DFT results

Crystal & Space group & Case & Theory & Remark & Result & experiment \\
\hline
tetragonal rubidium cadmium fluoride (Rb$_2$CdF$_4$) & I4/mmm, #139 & +1.6% (001) biaxial strain & vdW-DF3-opt1 & - & calculated E$_g$ (direct) 4.707 eV & - \\
orthorhombic tin zinc oxide (Sn$_3$ZnO$_4$) & Amm2, #38 & -1% (001) biaxial strain & LDA+U & - & calculated E$_g$ (direct) 1.928 eV & - \\
CaO & F-43m & - & DD-r²SCANH & - & calculated E$_g$ (direct) 6.888 eV & CaO (NaCl structure, Fm-3m): smallest direct gap 6.88 eV (2 K, at X) \\
monoclinic lanthanum yttrium molybdenum nitride (LaYMo$_2$N$_6$) & Pm, #6 & -1.2% uniaxial strain parallel to [001] & hybrid DFT (HSE06) & - & calculated E$_g$ (direct) 2.296 eV & - \\
Rb₂AgCuTe₂ (rubidium silver copper telluride) & P-6m2 & on the lattice of K2AgCuTe2 & mBEEF & - & calculated E$_g$ (direct) 0.805 eV & - \\
tetragonal K$_2$MgGeO$_4$ & I$\bar{4}$, #82 & - & DD-r²SCANH & - & calculated E$_g$ (direct) 7.658 eV & - \\
MgCd2S2Se & I-4m2 & +0.8% biaxial strain in the (001) plane & r²SCAN+rVV10 & - & calculated E$_g$ (direct) 1.831 eV & - \\
orthorhombic Li$_3$ClI$_2$ & Imm2, #44 & - & HSE12s & - & calculated E$_g$ (direct) 5.277 eV & - \\
orthorhombic magnesium gallium aluminum oxide (MgGaAlO$_4$) & Imma, #74 & lattice fixed to that of MgInAlO$_4$ & DD-r²SCANH & - & calculated E$_g$ (direct) 6.423 eV & - \\
orthorhombic cadmium mercury zinc telluride (Cd$_2$HgZnTe$_4$) & Pmm2, #25 & - & hybrid DFT (HSE06) & - & calculated E$_g$ (direct) 1.127 eV & - \\
trigonal Ga$_3$BN$_3$As & P3m1, #156 & - & hybrid DFT (HSE06) & - & calculated E$_g$ (direct) 0.342 eV; hole effective mass (harmonic mean over directions) 0.310 m_e; G$_H$ 116.9 GPa; aggregate Young's modulus Y (VRH) 287.0 GPa; elastic stiffness c11 353.4 GPa; elastic stiffness c12 100.1 GPa & - \\
tetragonal Na$_2$Rb$_2$SSe & P4mm, #99 & - & evGW0@r²SCAN & - & calculated E$_g$ (direct) 3.268 eV & - \\
hexagonal diamond silicon & - & -2% (11$\bar{2}$0) biaxial strain & hybrid DFT (HSE06) & - & calculated E$_g$ (direct) 1.413 eV; strain energy per atom 11.74 meV atom⁻¹; average in-plane stress (σ$_{xx}$ + σ$_{yy}$)/2 (tensile > 0) -4.769 GPa & unstrained Si (diamond, Fd-3m): smallest direct gap 3.4 eV (approximate) \\
monoclinic scandium aluminum nitride (ScAlN$_2$) & C2/m, #12 & - & WC & - & calculated E$_g$ (direct) 1.651 eV & - \\
orthorhombic Al$_4$BSb$_5$ & Imm2, #44 & - & hybrid DFT (HSE06) & - & calculated E$_g$ (direct) 1.057 eV; hole effective mass (harmonic mean over directions) 0.179 m_e & - \\
monoclinic ScPS$_2$Se$_2$ & C2, #5 & - & DD-RSH-CAM & - & calculated E$_g$ (direct) 2.297 eV & - \\
monoclinic BiSbAlS$_4$Br & Cm, #8 & - & HSE06+D3(BJ) & - & calculated E$_g$ (direct) 2.196 eV & - \\
tetragonal zirconium platinum gallium phosphide (Zr$_2$Pt$_2$GaP) & I$\bar{4}$2d, #122 & - & hybrid DFT (HSE06) & - & calculated E$_g$ (direct) 1.537 eV & - \\
K5AuO2Te & P4/mmm & - & hybrid DFT (HSE06) & - & calculated E$_g$ (direct) 2.629 eV & - \\
trigonal ZnS (zinc sulfide) & P3m1, #156 & -1% (11$\bar{2}$0) biaxial strain & HSEsol & - & calculated E$_g$ (direct) 3.273 eV & unstrained ZnS (zincblende, F-43m): band gap 3.66 eV (300 K, direct) \\
trigonal SnGeSiO$_6$ & P312, #149 & - & optB88-vdW & - & calculated E$_g$ (direct) 1.936 eV & - \\
rhombohedral NbSe$_2$H & R3m, #160 & - & rev-vdW-DF2 & - & calculated E$_g$ (direct) 1.852 eV & - \\
L21 ZrRu$_2$Sn & - & - & hybrid DFT (HSE06) & doubtful & calculated E$_g$ (direct) 0.558 eV & - \\
trigonal SrMgNI & P$\bar{3}$m1, #164 & - & hybrid DFT (HSE06) & - & calculated E$_g$ (direct) 2.060 eV & - \\
rhombohedral La$_2$SeF$_2$Cl$_2$ & R$\bar{3}$m, #166 & - & DFT (LDA) & - & calculated E$_g$ (direct) 2.480 eV & - \\
monoclinic ordered PbS₀.₂₅Se₀.₂₅Te₀.₅ & #6 & - & hybrid DFT (HSE06) & - & calculated E$_g$ (direct) 0.800 eV & - \\
orthorhombic CdZnSSe & Pmm2, #25 & +2.4% biaxial strain parallel to (001), zero out-of-plane strain & hybrid DFT (HSE06) & - & calculated E$_g$ (direct) 1.899 eV & Cd0.5Zn0.5S0.5Se0.5 (wurtzite, P63mc): band gap 2.43 eV (film, 300 K, optical transmission) \\
orthorhombic LaAuOS & Cmme, #67 & - & hybrid DFT (HSE06) & - & calculated E$_g$ (direct) 1.686 eV & - \\
tetragonal Ca$_2$SeTe & P4/mmm, #123 & - & r²SCAN50 & - & calculated E$_g$ (direct) 4.952 eV & - \\
InAl2NP2 & P3m1 & - & PBE0 & - & calculated E$_g$ (direct) 1.524 eV & - \\
Rb3BiSe4 & I-43m & - & DD-r²SCANH & - & calculated E$_g$ (direct) 2.250 eV & - \\
hexagonal LiClF$_2$ & P6$_3$/mmc, #194 & - & DFT (r2SCAN) & - & calculated E$_g$ (direct) 1.927 eV & - \\